Simulation summary

K2LiScI6 (space group I4/m) | PBEsol | cell volume per atom 36 Å3/atom
ScGd<sub>3</sub>O (space group #221), under biaxial strain of -2.4% in the (001) plane | HSE06 (remark: not the ground state) | cell volume per atom 24 Å3/atom
RhIr<sub>2</sub>V (space group #123), under biaxial strain of +2% in the (110) plane | r2SCAN+SOC | cell volume per atom 14 Å3/atom
ordered Sr<sub>0.5</sub>Ca<sub>0.5</sub>I<sub>0.25</sub>Br<sub>1.75</sub> (space group #8) | rVV10 | cell volume per atom 36 Å3/atom
Pt<sub>2</sub>P<sub>3</sub>N (space group #4), under uniaxial strain of -1.5% in the [010] direction | r²SCAN | cell volume per atom 14 Å3/atom
PtCd<sub>2</sub>BaSi (space group #107) | r2SCAN-L | cell volume per atom 24 Å3/atom
Ba2CaGaO (space group P4/mmm) | r²SCAN | cell volume per atom 29 Å3/atom
Sr2IrRuFe2Pb4 (space group C222) | HSEsol (remark: doubtful) | cell volume per atom 23 Å3/atom
InTiZnGa (space group Pmmm) | AM05 | cell volume per atom 16 Å3/atom
HfGe (space group #225) | rMS-RPBEl | cell volume per atom 20 Å3/atom
Nb<sub>2</sub>Ta<sub>2</sub>AsN<sub>3</sub> (space group #25), under biaxial strain of -0.8% in the (001) plane | MACE-MPA-0 (machine-learned potential) (remark: doubtful: it relaxed to a cell whose proportions differ from the given one's by over 8%) | cell volume per atom 13 Å3/atom
PNbO<sub>4</sub> (space group #63) | PBEsol | cell volume per atom 16 Å3/atom
ZnHgSe2 (space group Cm) | Stillinger-Weber (force field) | cell volume per atom 25 Å3/atom
Bi2Ti4O11 (space group C2/m), +0.5% uniaxial strain along [010] | PET-OMAD-S (machine-learned potential) | cell volume per atom 12 Å3/atom; vs measured: unstrained Bi2Ti4O11 (C2/m): volume = 12.24 Å³/atom (diffraction)
Cu2AlBSe4 (space group I-4), +3% uniaxial strain along [001] | vdW-DF3-opt1 | cell volume per atom 19 Å3/atom
InGa2P3 (space group Imm2) | AM05 | cell volume per atom 22 Å3/atom
Cu<sub>3</sub>S<sub>2</sub> (space group #155) | SCAN | cell volume per atom 15 Å3/atom
Heusler SnRu<sub>2</sub>Ti (space group #225) | LDA | cell volume per atom 15 Å3/atom
antiperovskite Mg<sub>3</sub>NP | PBEsol | cell volume per atom 14 Å3/atom
Sr2ZnHg3Al4 (space group Amm2) | r²SCAN | cell volume per atom 23 Å3/atom
ZrCa<sub>6</sub>Se<sub>8</sub> (space group #225), under biaxial strain of +1.2% in the (111) plane | PET-OMat-S (machine-learned potential) | cell volume per atom 28 Å3/atom
ordered AlP<sub>0.5</sub>As<sub>0.25</sub>Sb<sub>0.25</sub> (space group #25) | PBEsol | cell volume per atom 23 Å3/atom
Te<sub>3</sub>SeO<sub>8</sub> (space group #5) | HSE06 | cell volume per atom 15 Å3/atom; vs measured: Te3SeO8 (P-1): volume = 14.64 Å³/atom (diffraction)
CsRb3Te2 (space group P-4m2) | N12 | cell volume per atom 54 Å3/atom